Simulation summary

Formula  Space group  Theory  Remark  Result  experiment
NiPS  P21/c  r²SCAN  -  mean atomic volume 16 Å³/atom  NiPS (P213): volume 14.16 Å³/atom (diffraction)
Y8C3NSe3  R-3m  r²SCAN  -  number of 4d electrons per yttrium atom in filled states 1.8; centre of gravity of the occupied Y 4d states with respect to the Fermi energy -2.75 eV; number of 2p electrons per carbon atom in filled states 3.4; centre of gravity of the occupied C 2p states with respect to the Fermi energy -1.97 eV; number of 2p electrons per nitrogen atom in filled states 4.2; centre of gravity of the occupied N 2p states with respect to the Fermi energy -3.38 eV  -
RuPt  P4/nmm  r²SCAN  metallic, and in good metals electrons carry most of the heat  electron thermal conductivity k_e at 300 K (WF law) 79 W m-1 K-1; K/μ 2.04; longitudinal sound velocity 5.37 km s⁻¹; shear wave velocity 2.92 km s⁻¹; Debye velocity 3.26 km s⁻¹; Debye temperature 399 K; minimum lattice thermal conductivity 1.1 W m-1 K-1  -
BaAg2Ge2  I4/mmm  r²SCAN  -  optical dielectric constant (real part, 633 nm) 3.1; imaginary relative permittivity (2nk) at 633 nm 11  -
KTlBaF6  P-31c  r²SCAN  -  E_hull 85 meV/atom; cohesive energy 4.08 eV atom⁻¹; ρ 4.55 g/cm^3; formation energy per atom including spin-orbit coupling -2.930 eV atom⁻¹  -
PtSnTe  Pca21  r²SCAN  -  rigidity modulus 60.2 GPa; E 152 GPa; Poisson ratio 0.26; ρ 10.5 g/cm^3; bulk modulus of elasticity 106 GPa; universal anisotropic index 0.21  -
Fe(SO4)2  C2/m  r2SCAN+U+rVV10  -  V_zz(Fe) 2.38 ×10²¹ V/m²; EFG asymmetry (Fe) 0.21; V_zz(S) -2.36 ×10²¹ V/m²; EFG asymmetry (S) 0.31; S quadrupolar coupling constant C_Q (absolute value) 3.95 MHz; highest S NQR frequency 2.01 MHz  -
C8H18BrLiN2O4  Fdd2  r2SCAN+rVV10  -  K/μ 2.31; longitudinal sound velocity 3.96 km s⁻¹; shear wave velocity 2.08 km s⁻¹; Debye velocity 2.32 km s⁻¹; Debye temperature 327 K; minimum lattice thermal conductivity 1.0 W m-1 K-1  -